DFT results

As measured, CeB6 (Pm-3m) has a volume of 10.14 Å³/atom (298 K, diffraction). cubic CeB<sub>6</sub> [Pm-3m, No. 221] was studied in rev-vdW-DF2, where its average volume per atom equals 9.9 A^3/atom.